DFT results

compound; symmetry; case; theory; remark; result; experiment
MoSeTe; P-6m2; -4.5% biaxial strain in the (0001) plane, other dimensions held; DFT (LDA); -; lowest zone-center optical phonon frequency (negative if imaginary) 36.05 cm^-1; -
AgCu; #123; uniaxial [001] strain of -3%; DFT-PBEsol; doubtful: the k-mesh, or the interpolation on it, may be too coarse; "strain-induced change in total energy 3.234 meV per atom; uniaxial stress (+ tensile, − compressive) -1.418 GPa"; -
Ge2Y2O5; #164; -; rev-vdW-DF2; -; formation energy per atom -2.3 eV/atom; -
Ba2SnTiO6; Amm2; -; rigid-ion Morse (force field); doubtful; mean atomic volume 13 Å^3/atom; -
tetragonal PbTiO3; -; -1.2% equibiaxial strain in (100); revPBE; -; mean atomic volume 14 Å^3/atom; unstrained PbTiO3 (P4mm): volume = 12.68 Å³/atom (298 K, diffraction)
MnFe4Pd2Ni3; #99; -; PET-OMat-S (machine-learned potential); -; mean atomic volume 12 Å^3/atom; -
ordered Zr0.5Ti0.5O2; #7; -; DFT-PBEsol; -; Ti-site bond length averaged over the 7 nearest neighbours 2.126 Å; -
RbAu5; #191; -; DFT-r2SCAN; -; D(E) averaged from about 0.2 eV below to about 0.2 eV above E_F 0.214 states/eV per atom; -